Relaxed structures from a DFT study of P on O's site in Pb2ZrTiO6 (R3m)

They can include metastable forms and reference structures, such as a clean host or a free molecule. Learned potentials proposed many of the starting structures, and made any amorphous part.

A periodic cell (O35PPb12Ti6Zr6, charge +7), relaxed in HSE06 with forces of up to 0.12 eV/Å left:
60
Lattice="5.7339 -6.621 -4.7477 -2.867 8.2762 -4.7477 5.7339 6.621 4.7477" pbc="T T T"
O 4.166 2.548 -7.567
Pb 2.652 4.695 -7.261
Ti 2.906 1.682 -6.258
Ti 5.72 6.136 -6.168
O 5.978 -1.551 -5.439
O 2.72 3.275 -5.333
O 7.282 6.108 -5.306
O 4.433 -4.014 -5.214
O 4.357 0.946 -5.204
O 1.387 5.825 -5.17
O 4.525 5.446 -5.081
Pb 0.032 3.493 -4.934
Pb 5.762 3.241 -4.804
Zr 5.397 -0.308 -4.06
Zr 2.874 4.978 -3.867
Zr 8.56 5.135 -3.941
O 6.942 0.961 -3.334
O 4.181 9.037 -3.09
O 7.05 4.131 -2.888
O -1.283 4.3 -2.907
O 1.463 8.814 -2.859
O 7.13 9.023 -2.936
O 7.096 -1.351 -2.802
O 4.086 -0.876 -2.793
O 4.347 3.74 -2.849
O 1.488 3.97 -2.809
Pb -0.037 6.568 -2.787
O 8.655 6.79 -2.844
P 7.898 -0.042 -2.63
Pb 2.811 1.772 -2.548
Pb 8.945 2.481 -2.533
O 2.816 6.514 -2.536
Pb 5.849 6.888 -2.535
Ti 3.096 8.462 -1.755
Ti 2.821 -1.625 -1.457
Ti 0.177 3.31 -1.477
Ti 5.708 3.494 -1.424
O 8.159 0.043 -1.106
O 4.42 7.674 -0.684
O 4.454 2.281 -0.587
O 7.199 2.715 -0.572
Pb 2.898 4.907 -0.605
O 2.806 9.931 -0.637
O 2.775 -0.061 -0.467
O 1.532 2.557 -0.498
O 5.524 4.996 -0.483
O 7.188 7.372 -0.533
O 4.316 12.407 -0.543
Pb 5.485 0.09 -0.205
Pb 0.069 0.099 -0.095
Pb 8.232 5.087 -0.066
Zr 8.596 1.822 0.739
Zr 5.663 6.836 0.797
Zr 2.901 1.615 0.9
O 3.554 6.293 1.514
O 7.008 5.675 1.864
O 8.569 3.336 1.964
O 5.721 8.428 1.975
O 3.186 3.264 2.06
Pb 5.872 3.408 2.196

A periodic cell (O35PPb12Ti6Zr6, charge +6, net moment 1 μB), relaxed in HSE06 with forces of up to 0.18 eV/Å left:
60
Lattice="5.7339 -6.621 -4.7477 -2.867 8.2762 -4.7477 5.7339 6.621 4.7477" pbc="T T T"
O 4.062 2.536 -7.629
Ti 2.903 1.696 -6.298
O 4.384 0.925 -5.322
O 2.754 3.281 -5.307
O 4.229 5.836 -5.294
O 5.815 -1.702 -5.239
O 7.049 5.805 -5.212
O 1.297 5.716 -5.136
Pb 0.215 3.359 -4.897
Pb 5.844 3.339 -4.816
Zr 5.461 0.003 -3.993
Zr 8.679 4.931 -3.972
Zr 2.898 5.075 -3.874
O 8.556 6.673 -2.879
O 4.084 9.107 -2.85
O 1.387 4.034 -2.826
O 4.276 3.964 -2.786
O 7.001 4.152 -2.802
O 7.134 8.938 -2.77
O 4.254 -0.955 -2.736
O 5.881 1.533 -2.709
Pb 0.026 6.466 -2.704
Pb 6.116 6.529 -2.574
O 2.662 6.636 -2.599
O 1.266 8.965 -2.613
Pb 5.749 -3.49 -2.515
Pb 2.795 1.787 -2.505
Pb 8.377 2.286 -2.201
Ti 2.825 8.423 -1.809
Ti -0.053 3.224 -1.548
Ti 8.592 -1.78 -1.39
Ti 2.916 -1.643 -1.398
Ti 5.575 3.426 -1.444
O 8.335 -0.003 -0.689
O 1.434 2.442 -0.566
Pb 2.615 4.588 -0.578
Pb 5.791 0.279 -0.496
O 4.256 2.405 -0.488
O 5.647 4.951 -0.48
O 7.213 7.394 -0.524
O 4.287 12.341 -0.532
O 2.735 -0.098 -0.406
O 6.985 2.532 -0.353
O 10.051 2.493 -0.43
O 2.643 9.772 -0.427
O 4.157 7.476 -0.34
Pb 0.184 -0.033 -0.141
Pb 8.665 4.763 0.035
O 1.801 6.914 0.169
Zr 5.977 6.633 0.832
P 3.178 7.173 0.818
Zr 8.653 1.508 0.852
Zr 2.842 1.701 0.941
O 3.801 5.982 1.595
O 8.509 3.284 1.912
O 2.609 3.528 1.899
O 7.191 5.613 1.976
O 5.784 8.292 1.965
O 4.36 10.688 1.969
Pb 6.087 3.346 2.095

A periodic cell (O35PPb12Ti6Zr6, charge +7), relaxed in DD-RSH-CAM with forces of up to 0.16 eV/Å left:
60
Lattice="5.7339 -6.621 -4.7477 -2.867 8.2762 -4.7477 5.7339 6.621 4.7477" pbc="T T T"
O 4.178 2.511 -7.569
Pb 2.671 4.656 -7.226
Ti 2.92 1.667 -6.238
Ti 5.683 6.112 -6.152
O 5.957 -1.579 -5.437
O 2.761 3.254 -5.325
O 7.251 6.058 -5.301
O 4.425 -4.017 -5.222
O 4.344 0.896 -5.209
O 1.365 5.796 -5.164
O 4.488 5.424 -5.079
Pb -0.01 3.5 -4.902
Pb 5.727 3.256 -4.752
Zr 5.398 -0.345 -4.057
Zr 2.852 4.99 -3.852
Zr 8.549 5.139 -3.941
O 6.954 0.908 -3.351
O 4.208 9.034 -3.11
O 7.158 -1.394 -2.855
O 7.042 4.111 -2.888
O -1.298 4.304 -2.923
O 1.51 8.839 -2.896
O 7.145 9.058 -2.939
O 4.098 -0.895 -2.776
O 4.349 3.766 -2.826
O 1.485 3.977 -2.791
Pb -0.068 6.546 -2.766
O 8.637 6.791 -2.849
P 7.927 -0.081 -2.681
Pb 2.813 1.77 -2.509
Pb 8.906 2.494 -2.498
O 2.82 6.516 -2.537
Pb 5.847 6.938 -2.534
Ti 3.11 8.484 -1.777
Ti 0.178 3.292 -1.474
Ti 2.846 -1.621 -1.441
Ti 5.713 3.514 -1.412
O 8.191 -0.025 -1.17
O 4.446 7.689 -0.725
O 2.852 9.95 -0.674
O 4.452 2.302 -0.592
O 7.185 2.689 -0.573
Pb 2.912 4.913 -0.632
O 7.19 7.383 -0.551
O 2.817 -0.059 -0.471
O 1.524 2.518 -0.51
O 5.55 5.012 -0.483
O 4.298 12.451 -0.533
Pb 5.504 0.155 -0.215
Pb 0.06 0.105 -0.06
Pb 8.21 5.127 -0.036
Zr 8.599 1.871 0.761
Zr 5.653 6.863 0.787
Zr 2.904 1.609 0.909
O 3.567 6.329 1.435
O 7.01 5.722 1.851
O 8.542 3.366 1.977
O 5.71 8.458 1.957
O 3.151 3.226 2.095
Pb 5.857 3.448 2.24

A periodic cell (O35PPb12Ti6Zr6, charge +6, net moment 1 μB), relaxed in DD-RSH-CAM with forces of up to 0.11 eV/Å left:
60
Lattice="5.7339 -6.621 -4.7477 -2.867 8.2762 -4.7477 5.7339 6.621 4.7477" pbc="T T T"
O 4.08 2.519 -7.626
Pb 2.898 4.777 -7.224
Ti 2.902 1.693 -6.296
O 5.803 -1.705 -5.265
O 4.357 0.905 -5.33
O 2.757 3.276 -5.319
O 4.242 5.808 -5.285
O 7.051 5.793 -5.206
O 1.3 5.722 -5.146
Pb 0.239 3.359 -4.873
Pb 5.841 3.337 -4.784
Zr 5.437 0.005 -3.993
Zr 2.897 5.097 -3.855
O 8.543 6.667 -2.887
O 4.225 -0.963 -2.758
O 4.277 3.986 -2.782
O 1.385 4.055 -2.828
O 6.996 4.141 -2.819
O 7.16 8.947 -2.786
O 4.104 9.105 -2.848
O 5.829 1.538 -2.733
Pb 0.036 6.449 -2.68
Pb 6.135 6.527 -2.563
O 2.657 6.653 -2.597
O 1.307 8.981 -2.645
Pb 2.795 1.778 -2.472
Pb 8.383 2.312 -2.206
Ti 2.842 8.434 -1.814
Ti -0.059 3.225 -1.549
Ti 8.596 -1.794 -1.377
Ti 2.923 -1.629 -1.403
Ti 5.565 3.434 -1.445
O 8.344 -0.027 -0.674
O 1.434 2.459 -0.567
Pb 2.595 4.584 -0.554
Pb 5.813 0.32 -0.5
O 4.244 2.427 -0.499
O 10.042 2.489 -0.457
O 5.678 4.949 -0.487
O 7.2 7.408 -0.536
O 2.657 9.778 -0.45
O 4.29 12.355 -0.541
O 2.74 -0.09 -0.424
O 6.964 2.496 -0.389
O 4.111 7.467 -0.32
Pb 0.198 -0.032 -0.123
Pb 8.647 4.76 0.054
O 1.783 6.881 0.219
Zr 5.973 6.642 0.826
P 3.156 7.146 0.836
Zr 2.952 11.548 0.763
Zr 8.665 1.496 0.85
Zr 2.854 1.698 0.954
O 3.8 5.983 1.608
O 8.487 3.282 1.883
O 2.615 3.519 1.91
O 7.191 5.624 1.963
O 5.801 8.306 1.95
O 4.362 10.682 1.956
Pb 6.101 3.354 2.101

A periodic cell (O35PPb12Ti6Zr6, charge +7), relaxed in r2SCAN with forces of up to 0.18 eV/Å left:
60
Lattice="5.7339 -6.621 -4.7477 -2.867 8.2762 -4.7477 5.7339 6.621 4.7477" pbc="T T T"
O 4.164 2.561 -7.553
Pb 2.66 4.697 -7.298
Ti 2.881 1.688 -6.279
Ti 5.731 6.152 -6.155
O 5.995 -1.534 -5.446
O 2.718 3.297 -5.32
O 7.309 6.158 -5.293
O 4.427 -4.005 -5.188
O 4.356 0.965 -5.191
O 1.388 5.838 -5.157
Pb 0.005 3.484 -4.967
O 4.541 5.462 -5.037
Pb 5.731 3.213 -4.845
Zr 5.414 -0.292 -4.067
Zr 8.558 5.122 -3.952
Zr 2.855 4.981 -3.878
O 6.947 0.975 -3.312
O 4.182 8.997 -3.113
O 4.342 3.722 -2.855
O 7.042 4.132 -2.872
O -1.261 4.311 -2.894
O 1.466 8.815 -2.851
O 7.129 9.007 -2.911
O 7.11 -1.354 -2.802
O 4.086 -0.885 -2.802
O 1.503 3.955 -2.787
Pb -0.064 6.583 -2.798
O 8.671 6.774 -2.819
P 7.907 -0.041 -2.628
Pb 2.798 1.76 -2.565
Pb 5.835 6.868 -2.55
Pb 8.945 2.489 -2.535
O 2.807 6.507 -2.487
Ti 3.071 8.446 -1.766
Ti 2.814 -1.633 -1.479
Ti 0.169 3.316 -1.488
Ti 5.705 3.489 -1.453
O 8.174 0.04 -1.101
O 4.445 7.7 -0.687
O 4.452 2.268 -0.58
O 7.198 2.684 -0.585
Pb 2.895 4.892 -0.61
O 2.807 9.939 -0.624
O 2.756 -0.057 -0.465
O 1.525 2.568 -0.464
O 5.534 4.998 -0.467
O 7.2 7.365 -0.51
O 4.309 12.4 -0.533
Pb 5.489 0.092 -0.243
Pb 0.084 0.111 -0.136
Pb 8.24 5.101 -0.111
Zr 8.594 1.811 0.733
Zr 5.649 6.831 0.801
Zr 2.904 1.625 0.883
O 3.56 6.314 1.504
O 7.018 5.673 1.881
O 8.551 3.318 1.989
O 5.72 8.418 1.992
O 3.204 3.255 2.087
Pb 5.87 3.405 2.167
